According to PBE+D3(BJ), the As_S defect (site 2 of 2) in Hf₃S₂Se₃Te (space group P3m1) (1 in 8) has a cell parameter a of 3.692 angstrom, a length of lattice vector c of 18.13 angstrom, a doped-site bond distance d_avg, averaged over the 3 nearest neighbours of 2.658 angstrom and a ΔV_atom/V_atom of -0.604 %.

According to GGA-PBE, TiHf₂Si₃C₆ (space group P31m) has an average volume per atom of 12.7 A^3/atom.

At the GGA-PBE level, the (101̄0) wurtzite boron nitride surface (13.2 Å film) shows an electron affinity (EA) of 2.60 eV. Experimentally, BN (cubic, F-43m) has an electron affinity of -0.3 eV.

According to LDA, TaWS2Se2 (space group P-6m2) has a DOS near EF (about ±0.4 eV) of 0.365 states/eV per atom.

At the GGA-PBE level, a neutral In vacancy (site 2 of 3) in In3GaN4 (space group P3m1) (32-atom cell) shows an avg. 1NN radial relaxation around the defect (+ outward, − inward) of 0.186 angstrom and a maximum host-atom displacement of 0.312 angstrom.

According to r²SCAN, the (11-20) surface of Mg3ZnO4 (space group R-3m) (7.5 Å film) (remark: doubtful: it includes the strain energy of another functional's geometry) has a surface energy γ of 2.28 J/m2.

At the HSE level, the (1 0 0) In₂PAs surface (space group Pmn2₁) (8.6 Å film) shows an electron affinity (EA) of 3.83 eV.

At the GGA-PBEsol level, the Pb_In defect in In₂AgNa₃ (space group Fd3̄m) (1 in 8) shows a cell parameter a of 13.59 angstrom, a doped-site bond distance d_avg, averaged over the 12 nearest neighbours of 3.202 angstrom and a ΔV_atom/V_atom of 1.303 %.

At the rev-vdW-DF2 level, the neutral Va_S defect (next to 2 Hf and 1 Zr) in ZrHfS₂Te₂ (space group Pm) (24-atom cell, from the pure elements) shows an E_form of 4.12 eV.

According to PET-OMat-S+D3(BJ) (machine-learned potential), a sheet of skippenite (Bi2Se2Te) (space group R-3m) (3 layers) has a cleavage energy Ecl of 0.34 J/m2.

At the SevenNet-0 (machine-learned potential) level, Cl substituting for O in RuO2 (space group Pa-3) (1 in 16) shows a substitution energy of 2.55 eV.

At the r²SCAN level, the (1 0 0) AlYGe surface (space group Cmcm) (8.1 Å film) shows a DOS near EF (about ±0.2 eV) of 0.414 states/eV per atom.

At the MACE-MPA-0 (machine-learned potential) level, the neutral Va_Mg defect (next to 4 Te) in Hg₃Mg₂STe₄ (space group Cm) (30-atom cell, from the pure elements) shows an E_form of 2.25 eV.

At the GGA-PBE level, Ti₃HfO₈ (space group I4̄2m) shows a density of 5.960 g/cm3, a mean distance to the closest neighbouring atom of 1.906 angstrom, a cell parameter a of 4.879 angstrom, a length of lattice vector c of 10.54 angstrom, a mean interatomic distance between hafnium and its 4 nearest neighbouring atoms of 2.067 angstrom and a mean interatomic distance between titanium and its 4 nearest neighbouring atoms of 1.903 angstrom.

According to r2SCAN+rVV10, the neutral Cuᵢ defect in InAlZnSe₄ (space group I4̄) (35-atom cell, from the pure elements) (remark: doubtful: it includes the strain energy of another functional's geometry) has an E_form of 1.23 eV.

According to rev-vdW-DF2, a neutral Ti vacancy in a sheet of HfTiTe4 (36-atom cell) has a work function Φ of 5.18 eV.

According to PET-OMAD-S (machine-learned potential), Ga2Al2N2AsP (space group P2) has an average volume per atom of 15.6 A^3/atom.

According to LDA, the (0 1 0) Pd₃P surface (space group Pnma) (3.7 Å film) has a computed band gap of 0.00 eV. Experimentally, bulk Pd3P (Fe3C type, oP16, Pnma) has a band gap of 0 eV (a metal, no gap).

According to GGA-PBEsol, the neutral Oᵢ defect in AlGa₂N₂P (space group P3m1) (36-atom cell) has a DOS near EF (about ±0.4 eV) of 0.094 states/eV per atom.

At the PBE0 level, Bi2O2Se (space group I4/mmm) shows a computed widest band gap in the vicinity of the Fermi level of 1.821 eV and a computed E_LUMO − E_HOMO of 1.821 eV.

According to GGA-PBEsol, Sn₄Cu (space group Ccce) has a cell parameter a of 6.290 angstrom, a unit-cell parameter b of 11.82 angstrom, a length of lattice vector c of 6.280 angstrom, a density of 7.661 g/cm3, a mean distance to the closest neighbouring atom of 2.754 angstrom and a separation of the closest pair of atoms of 2.754 angstrom.

At the GGA-PBEsol level, iron diantimonide (space group Pnnm) shows an average volume per atom of 19.3 A^3/atom. Experiment gives FeSb2 (Pnnm) a volume of 20.94 Å³/atom (diffraction).

At the PET-MAD-S 1.6 (machine-learned potential) level, Al₄Cu₃ (space group C2/m) shows a lowest zone-center optical phonon frequency (negative if imaginary) of 90.05 cm⁻¹.

At the SevenNet-l3i5+D3(BJ) (machine-learned potential) level, TaYBr₇Cl (space group P1) shows a Hill shear modulus of 5.36 GPa, a Young's modulus E in the Hill approximation of 14.03 GPa, a maximum zone-centre phonon frequency ω_max of the modelled cell of 295.5 cm⁻¹, a mixing enthalpy with respect to P2 YTaCl₈ and P2 YTaBr₈ of -2.458 meV atom⁻¹ and a VRH Poisson's ratio of 0.308.

At the HSE level, SnTiTl₄F₁₂ (space group P3̄m1) shows a computed widest band gap in the vicinity of the Fermi level of 4.740 eV and a computed E_LUMO − E_HOMO of 4.740 eV.

According to GGA-PBE, a sheet of SbRhS4 has a computed widest band gap in the vicinity of the Fermi level of 0.558 eV and a computed E_LUMO − E_HOMO of 0.239 eV.

At the GGA-PBEsol level, a film with its surfaces parallel to the (112̄0) planes of magnesium telluride (about 9 Å thick) shows an ionization potential (IP) of 5.96 eV.

According to GGA-PBE, a film with its surfaces parallel to the (0001) planes of germanium nitride (about 8 Å thick) has a cell parameter a of 8.157 angstrom, a mean distance to the closest neighbouring atom of 1.813 angstrom and a thickness excluding van der Waals radii of 6.862 angstrom.

At the PBE0@PBE level, a 2D sheet of ZrHf₂Se₆ (space group P3̄1m) (4 layers) shows an electron affinity (EA) of 4.52 eV.

At the GGA-PBE level, a film with its surfaces parallel to the (112̄0) planes of tantalum carbide (about 11 Å thick, with Ge for the outermost C) shows a work function Φ of 4.66 eV.

At the GGA-PBEsol level, Hf6Al2CN (space group C2/m) shows an average volume per atom of 16.7 A^3/atom.

At the r2SCAN+rVV10 level, the (0 0 1) VTi₂N₃ surface (space group I4/mmm) (12.5 Å film) (remark: doubtful: it includes the strain energy of another functional's geometry) shows a surface energy γ of 1.49 J/m2.